{"compound": "hexagonal MoHfP", "space_group": "P-62m, hexagonal", "method": "PBE", "heat of formation [eV atom⁻¹]": -0.97}
{"compound": "cubic GaAl3Sb4", "space_group": "P-43m, cubic", "method": "PET-OMat-S (machine-learned potential)", "heat of formation [eV atom⁻¹]": -0.14}
{"compound": "tetragonal VCuLi2S4", "space_group": "P-42m, tetragonal", "method": "LAK", "heat of formation [eV atom⁻¹]": -1.16}
{"compound": "monoclinic VNbTaCN2", "space_group": "Pm, monoclinic", "method": "PBE", "remark": "doubtful: it includes the strain energy of another functional's geometry", "heat of formation [eV atom⁻¹]": -0.72}
{"compound": "monoclinic SnGe2SiO8", "space_group": "C2, monoclinic", "method": "PBEsol", "remark": "doubtful: it includes the strain energy of another functional's geometry", "heat of formation [eV atom⁻¹]": -1.84}
{"compound": "monoclinic As2SSeBr2", "space_group": "P21/m, monoclinic", "method": "r2SCAN+D3(BJ)-ATM", "heat of formation [eV atom⁻¹]": -0.40}
{"compound": "monoclinic W3TaGe4Si4", "space_group": "Cm, monoclinic", "method": "LAK", "remark": "doubtful: it includes the strain energy of another functional's geometry", "heat of formation [eV atom⁻¹]": -0.02}
{"compound": "hexagonal CrSr3N3", "space_group": "P63/m, hexagonal", "method": "PW91", "remark": "doubtful: it includes the strain energy of another functional's geometry", "heat of formation [eV atom⁻¹]": -0.87}
{"compound": "CsNiCl3-type CdCsBr3", "method": "PBE", "heat of formation [eV atom⁻¹]": -1.42, "expt.": "formation enthalpy = -743 kJ/mol (powder, 298.1 K, solution calorimetry)"}
{"compound": "tetragonal GaLiO2", "space_group": "P4/mmm, tetragonal", "method": "PBE+D3(BJ)", "heat of formation [eV atom⁻¹]": -1.90}
{"compound": "Mg5HgSTe5", "space_group": "Cm", "method": "MACE-MPA-0 (machine-learned potential)", "heat of formation [eV atom⁻¹]": -0.84}
{"compound": "tetragonal PbSnZr2Ba4O12", "space_group": "I4/mmm, tetragonal", "method": "r2SCAN", "heat of formation [eV atom⁻¹]": -2.90}